{"formula": "ordered InP₀.₂₅As₀.₇₅", "sg": "P-43m", "xc": "r²SCAN", "cell parameter a [angstrom]": 6.057, "theoretical density [g/cc]": 5.344, "mean distance to the closest neighbouring atom [angstrom]": 2.602, "shortest P–neighbor distance in the first coordination shell [angstrom]": 2.580, "longest P–neighbour distance in the first coordination sphere [angstrom]": 2.580}
{"formula": "RuNiAl₂", "sg": "P4/mmm", "case": "+2% biaxial strain in the (110) plane", "xc": "GGA-PBEsol", "near-Fermi-level density of states (DOS, window half-width ≈ 0.2 eV) [states/eV per atom]": 0.360, "average v_F [10⁵ m/s]": 5.208, "E_strain [meV per atom]": 11.55, "⟨σ_∥⟩ (tension positive) [GPa]": 7.316}
{"formula": "NaLaZr₂O₆", "sg": "I-42m", "xc": "r²SCAN", "remark": "doubtful", "m_e* [m0]": 1.31}
{"formula": "C15 SrPd₂", "sg": "Fd-3m", "case": "on the lattice of SrRh2", "xc": "r²SCAN", "near-Fermi-level density of states (DOS, window half-width ≈ 0.2 eV) [states/eV per atom]": 0.366}
{"formula": "Cs₂NbPAs", "sg": "Immm", "xc": "SevenNet-l3i5 (machine-learned potential)", "remark": "doubtful: it relaxed to a cell whose proportions differ from the given one's by over 8%", "cell volume per atom [A^3/atom]": 43.6}
{"formula": "ordered GaP₀.₆As₀.₄", "sg": "R3m", "case": "-2.25% biaxial strain in the (0001) plane", "xc": "GGA-PBE", "cell volume per atom [A^3/atom]": 21.2}
{"formula": "Cs₄BiTaCl₁₂", "sg": "R-3m", "case": "+1% biaxial strain in the (0001) plane", "xc": "PW91", "remark": "doubtful", "m_e* [m0]": 5.01}
{"formula": "high quartz (silicon(IV) oxide)", "case": "-3% biaxial strain in the (0001) plane", "xc": "GGA-PBEsol", "relative change in the (0001) interplanar spacing [%]": 3.484}
{"formula": "NiCd₃", "sg": "Pm-3m", "xc": "GGA-PBE", "cell volume per atom [A^3/atom]": 17.6}
{"formula": "Ti₂RuIrO₈", "sg": "Cmm2", "case": "-1% uniaxial strain along [010]", "xc": "GGA-PBE", "cell volume per atom [A^3/atom]": 10.7}
{"formula": "Cu₂ScGaO₄", "sg": "P-3m1", "xc": "GGA-PBEsol", "m_e* [m0]": 0.47}
{"formula": "ordered Sn₀.₅Si₀.₅O₂", "sg": "F-43m", "xc": "DFT-LDA", "cell volume per atom [A^3/atom]": 21.5}
{"formula": "NbTi5O12", "sg": "C2/m", "case": "-2.4% biaxial strain in the (001) plane", "xc": "PET-MAD-S 1.6 (machine-learned potential)", "cell volume per atom [A^3/atom]": 10.3}
{"formula": "hcp indium metal", "sg": "P6₃/mmc", "xc": "RPBE", "near-Fermi-level density of states (DOS, window half-width ≈ 0.2 eV) [states/eV per atom]": 0.474, "average v_F [10⁵ m/s]": 13.01}
{"formula": "WSnS₄", "sg": "Imma", "case": "+0.5% uniaxial strain along [010]", "xc": "r²SCAN", "cell parameter a [angstrom]": 6.770, "lattice constant b [angstrom]": 7.647, "lattice parameter c [angstrom]": 10.64, "theoretical density [g/cc]": 5.193, "mean distance to the closest neighbouring atom [angstrom]": 2.435, "shortest Sn–neighbor distance in the first coordination shell [angstrom]": 2.621}
{"formula": "Sn₆S₅Se", "sg": "Amm2", "xc": "GGA-PBE", "remark": "doubtful: so small a gap may close between the k-points", "calculated E_g [eV]": 0.03}
{"formula": "ordered W₀.₅Mo₀.₅", "sg": "Cmmm", "case": "-4.5% biaxial strain in the (001) plane", "xc": "GGA-PBEsol", "near-Fermi-level density of states (DOS, window half-width ≈ 0.2 eV) [states/eV per atom]": 0.550, "average v_F [10⁵ m/s]": 8.008, "E_strain [meV per atom]": 119.4, "⟨σ_∥⟩ (tension positive) [GPa]": -29.12}
{"formula": "zinc-blende ZnSe", "sg": "F-43m", "case": "-1.5% biaxial strain in the (001) plane", "xc": "mBJ", "calculated E_g [eV]": 2.65, "experimental value": "unstrained ZnSe (zincblende, F-43m): band gap 2.67 eV"}
{"formula": "SrZrO₃ (strontium zirconium oxide)", "sg": "Imma", "xc": "rigid-ion Morse (force field)", "total energy with respect to the Pm-3m structure [meV per atom]": -16.94}
{"formula": "YInAlN₃", "sg": "Imm2", "xc": "PET-OMat-S (machine-learned potential)", "remark": "without LO-TO splitting", "ω_max(Γ) [cm⁻¹]": 574}
{"formula": "BAs (boron monoarsenide)", "sg": "Fmm2", "xc": "rev-vdW-DF2", "cell volume per atom [A^3/atom]": 18.8, "experimental value": "BAs (F-43m): volume 13.63 Å³/atom (diffraction)"}
{"formula": "KScZr₂O₆", "sg": "Amm2", "xc": "r²SCAN", "cell volume per atom [A^3/atom]": 14.1}
{"formula": "ordered Ta₀.₅Nb₀.₅N", "sg": "P-6m2", "case": "P-6m2 order with 25% unlike pairs", "xc": "WC", "remark": "doubtful: it includes the strain energy of another functional's geometry", "formation energy per atom [eV per atom]": -1.28}
{"formula": "Co2NiAl", "sg": "I4/mmm", "case": "+2.25% shear strain between [100] and [001]", "xc": "RPBE", "calculated E_g [eV]": 0.00}
{"formula": "Sn₂ZnO₃", "case": "free-standing 2D crystal, +4% biaxial strain in its plane", "xc": "GGA-PBE", "lowest Γ-point phonon frequency excluding acoustic modes (imaginary reported as negative) [cm⁻¹]": 38.08}
{"formula": "ilmenite sodium metaniobate", "case": "+2% uniaxial strain along [11-20]", "xc": "PET-OMat-S (machine-learned potential)", "E_strain [meV per atom]": 2.209, "uniaxial stress (+ tensile, − compressive) [GPa]": 2.632}
{"formula": "BaMg₂Bi₂", "sg": "P-3m1", "case": "+2.4% uniaxial strain along [0001], other dimensions held", "xc": "GGA-PBEsol", "calculated E_g (direct) [eV]": 0.525}
{"formula": "ScZnAlC2", "sg": "P-4m2", "xc": "GGA-PBEsol", "cell volume per atom [A^3/atom]": 13.2}
{"formula": "double perovskite cesium sodium indium chloride", "xc": "PET-OMat-S (machine-learned potential)", "cell volume per atom [A^3/atom]": 31.1}
{"formula": "ordered Sn₀.₂₅Si₀.₇₅", "sg": "R3m", "case": "+1.5% uniaxial strain along [11-20], other dimensions held", "xc": "GGA-PBEsol", "lowest Γ-point phonon frequency excluding acoustic modes (imaginary reported as negative) [cm⁻¹]": 73.45}
{"formula": "ZrGeO4", "sg": "P-4m2", "xc": "GGA-PBE", "m_e* [m0]": 0.26}
{"formula": "FePO₃", "sg": "R3m", "case": "-1% biaxial strain in the (0001) plane", "xc": "PET-OMat-S (machine-learned potential)", "cell volume per atom [A^3/atom]": 13.4}